DFT results

r2SCAN meta-GGA gives Na2PdC2 in Immm a calculated band gap of 1.0 eV. Measurements on Na2PdC2 (P-3m1) find a smallest direct gap of 2.09 eV (powder, diffuse reflectance).
r2SCAN meta-GGA gives YCuTe2 in P-3m1 a calculated band gap of 0.3 eV. When YCuTe2 (low-temperature trigonal, P-3m1) is measured, the band gap is 0.6 eV (ceramic).
DFT (PBE) predicts that Ba2La2S5 in C2/m has a calculated band gap of 2.3 eV.
r2SCAN meta-GGA predicts that Mn4Co3Al in R3m has a calculated band gap of 0.0 eV.
r2SCAN+rVV10 gives NaSr2GdTe4 in I4/mmm a calculated band gap of 1.7 eV.
HSE06 hybrid DFT gives TlFeSe2 in F222 a calculated band gap of 1.6 eV. Measurements on TlFeSe2 (C2/m) find a band gap of 0.68 eV (electrical conductivity vs temperature).
r2SCAN+U gives NiFeO(AsO4) in C2/m a calculated band gap of 2.5 eV.
r2SCAN+D4 predicts that YZrCl7 in R3 has a calculated band gap of 3.0 eV.